First-principles data

Q: What does GGA-PBEsol give for InGaAlN$_3$ (P2$_1$, no. 4)?
A: The mean electronic relative permittivity is 6.018 and the long-wavelength refractive index (mean over directions) is 2.453.

Task: estimate the AM05 result for the (010) surface of InGaAsP (Pmc21) (14.3 Å film) (remark: doubtful: it includes the strain energy of another functional's geometry).
Answer: surface energy 0.53 J/m²

Task: estimate the GGA-PBE result for NbWO4 (Cmmm).
Answer: lowest optical phonon at the zone centre (negative if imaginary) 135.1 cm⁻¹

Q: What does DFT-LDA give for VCrF6 (R-3)?
A: The volume is 10.7 Å³ per atom.

Task: estimate the GGA-PBEsol result for a (100)-cut slab of titanium disilicide (about 7 Å thick, with Hf for the outermost Ti).
Answer: mean distance to the nearest neighbour 2.485 Å, height between the outermost atoms 6.103 Å and distance from a replaced site to the nearest atom of the rest of the film 2.582 Å

Task: estimate the PBE+D3(BJ) result for a neutral vacancy on the S sublattice (VS) (site 2 of 3) in WMoS$_3$Se (P3m1, no. 156) (24-atom cell).
Answer: mean outward shift of the defect site's first shell of neighbours -0.029 Å and largest shift of a host atom 0.036 Å

Task: estimate the DFT-LDA result for a (010)-oriented surface of WMoSi$_4$ (Cmmm, no. 65) (7.9 Å film).
Answer: density of states within about 0.2 eV of the Fermi level 0.508 states/eV per atom

Q: What does r2SCAN meta-GGA give for the (001) surface of orthorhombic CaTiO3 (Pnma) (5.3 Å film) (remark: doubtful: it includes the strain energy of another functional's geometry)?
A: The surface energy is 1.09 J/m².

Q: What does DFT-LDA give for a neutral vacancy on the Al sublattice (VAl) (site 1 of 2) in InAlP$_2$ (P3m1, no. 156) (32-atom cell) (remark: doubtful: the moment doesn't fit the electron count, so bands are partly filled on this k-mesh)?
A: The net spin moment of the cell is 1.223 μB and the largest spin moment on one atom is 0.434 μB.

Q: What does HSE06 hybrid DFT give for the (001) surface of rock-salt KCl (Fm-3m) (12.5 Å film)?
A: The computed band gap is 6.24 eV.
Measurements on bulk KCl (Fm-3m) find a band gap of 8.7 eV.

Task: estimate the HSEsol result for a two-dimensional structure of lead selenide (Cmcm, no. 63) (4 layers).
Answer: electron affinity 3.53 eV
In the lab, PbSe (Fm-3m) shows an electron affinity of 4.2 eV.

Q: What does GGA-PBEsol give for the neutral P self-interstitial (P$_\text{i}$) in gallium phosphide (C2/m, no. 12) (under -1% of biaxial strain in the (11-20) plane, 36-atom cell)?
A: The computed gap between filled and empty levels is 0.000 eV.

Task: estimate the GGA-PBE result for the (010) surface of TiSi (Cmmm) (12.3 Å film).
Answer: density of states within about 0.2 eV of the Fermi level 0.697 states/eV per atom

Task: estimate the GGA-PBEsol result for TaVP$_2$ (Imm2, no. 44).
Answer: shear modulus (Hill average) 118.9 GPa and Young's modulus (Hill average) 298.4 GPa

Q: What does GGA-PBE give for a (0001)-oriented surface of tin dioxide (P3$_1$21, no. 152) (12.8 Å film)?
A: The computed smallest direct gap is 1.478 eV.
In the lab, bulk SnO2 (P42/mnm) shows a band gap of 3.5 eV (approximate).

Task: estimate the GGA-PBEsol result for CdHgMgTe$_3$ (Imm2, no. 44) (remark: doubtful: it relaxed to a cell whose proportions differ from the given one's by over 8%).
Answer: volume 34.1 Å³ per atom